| formula | symmetry | system | experiment | theory | remark | highest phonon wavenumber at q = 0 (without LO–TO splitting) [1/cm] |
|---|---|---|---|---|---|---|
| delta′-NbN | P63/mmc, no. 194 | -0.5% (0001) biaxial strain | - | PBEsol | without LO-TO splitting | 666 |
| Na2AlBC2 | P-6m2 | - | - | PET-MAD-S 1.6 (machine-learned potential) | without LO-TO splitting | 989 |
| FeSi-type CoSi | - | - | highest zone-centre phonon = 420 cm⁻¹ (single crystal, infrared reflectivity) | GFN1-xTB (tight binding) | without LO-TO splitting | 412 |
| ordered Al0.5Ga1.5O3 | R3, no. 146 | (0001) plane strained biaxially by +3%, remaining dimensions unchanged | - | PBE | without LO-TO splitting | 606 |
| Sn2PtS4Se2 | - | ultrathin sheet, biaxial in-plane strain ε = +0.8% | - | PET-MAD-S 1.6 (machine-learned potential) | without LO-TO splitting | 313 |
| GaAlPSb | Pmm2, no. 25 | - | - | PBEsol | without LO-TO splitting | 395 |
| KScO2 | R-3m, no. 166 | +0.8% (0001) biaxial strain | - | MACE-MPA-0 (machine-learned potential) | without LO-TO splitting | 493 |
| HfMnSi2 | Pmn21, no. 31 | - | - | PET-OMat-S (machine-learned potential) | without LO-TO splitting | 426 |
| B2 CoAl | - | uniaxial [111] strain of +4.5%, laterally clamped | - | EAM (force field) | without LO-TO splitting | 362 |
| NbAs | I41md, no. 109 | with the lattice vectors of NbP | NbAs (I41md): highest zone-centre phonon = 268 cm⁻¹ (at room temperature, by Raman spectroscopy, on a single crystal) | PBEsol | without LO-TO splitting | 328 |
| GaAl2N3 | P-3m1, no. 164 | (10-10) plane strained biaxially by +3.6%, remaining dimensions unchanged | - | PBEsol | without LO-TO splitting | 698 |
| GeSe | - | sheet | - | RPBE | doubtful: it relaxed to a cell whose proportions differ from the given one's by over 8%; without LO-TO splitting | 233 |
| InAl2B2N5 | R3m, no. 160 | - | - | PET-OMat-S (machine-learned potential) | without LO-TO splitting | 1146 |
| hcp Ir | P63/mmc | +1% biaxial strain in the (0001) plane | - | MEAM (force field) | without LO-TO splitting | 274 |
| NaRbAu2 | Fm-3m | - | - | PBEsol | without LO-TO splitting | 148 |
| ThGa2 | P6/mmm, no. 191 | (0001) plane strained biaxially by +1.5%, remaining dimensions unchanged | - | PBEsol | without LO-TO splitting | 248 |
| ZrTiV2O8 | Cm, no. 8 | - | - | MACE-MPA-0 (machine-learned potential) | without LO-TO splitting | 820 |
| TiAl | P-6m2, no. 187 | +1.6% (11-20) biaxial strain | - | EAM (force field) | without LO-TO splitting | 260 |
| Cu3Au-type TaIr3 | - | - | - | SevenNet-0 (machine-learned potential) | without LO-TO splitting | 107 |
| HfSi | Cmmm, no. 65 | with the lattice vectors of TiSi | - | LDA | without LO-TO splitting | 419 |
| CuCr4AlTe8 | F-43m | - | - | PBE | without LO-TO splitting | 281 |
| TiVFe2 | P4/mmm, no. 123 | - | - | MACE-MPA-0 (machine-learned potential) | without LO-TO splitting | 325 |
| GaAs | - | -1% (110) biaxial strain | unstrained GaAs (F-43m): highest zone-centre phonon = 268.2 cm⁻¹ (far-infrared ellipsometry) | GFN1-xTB (tight binding) | without LO-TO splitting | 222 |
| ordered In0.5Ga0.5N | Pmc21, no. 26 | - | - | PBEsol | without LO-TO splitting | 646 |